Formula	Space group	Case	Theory	Remark	Result	lab value
CdNi$_{2}$O$_{4}$ (cadmium nickel oxide)	I4$_{1}$/a, no. 88	-	BLYP	-	net magnetic moment μ 0.3 μB/atom	-
TiZrN2	P4/mmm	-	PBEsol	-	D$_{calc}$ 6.477 g/cm³; average nearest-neighbor distance ⟨d$_{NN}$⟩ 2.197 Å; cell length a 3.122 Å; c-axis length 4.394 Å; mean Ti-site bond distance (CN = 6) 2.204 Å	-
graphite (C)	P6$_{3}$/mmc, no. 194	strained +2.25% in shear between [1-100] and [11-20]	GFN1-xTB (tight binding)	without LO-TO splitting	maximum zone-center phonon frequency (no LO-TO splitting) 1513 cm⁻¹	unstrained C (P63/mmc): highest zone-centre phonon 1338 cm⁻¹ (polycrystal, UV Raman)
CdZnO$_{2}$ (cadmium zinc oxide)	R3m, no. 160	-	PBEsol	-	formation energy -1.2 eV atom⁻¹	-
SbInSe$_{2}$Te	R3m, no. 160	-	PBE+D3(BJ)	-	formation energy -0.3 eV atom⁻¹	-
Sb$_{2}$TaReO$_{8}$	I-4, no. 82	-	PBE	-	cell length a 5.290 Å; c-axis length 11.34 Å; D$_{calc}$ 7.729 g/cm³; average nearest-neighbor distance ⟨d$_{NN}$⟩ 1.961 Å	-
BiSbTe$_{3}$	-	2D slab	PET-MAD-S 1.6+D3(BJ) (machine-learned potential)	without LO-TO splitting	maximum zone-center phonon frequency (no LO-TO splitting) 180 cm⁻¹	-
Ni3Te2	P21/m	-0.5% biaxial strain in the (001) plane	rSCAN	-	near-Fermi-level density of states (DOS, window half-width ≈ 0.2 eV) 0.756 states/eV per atom	-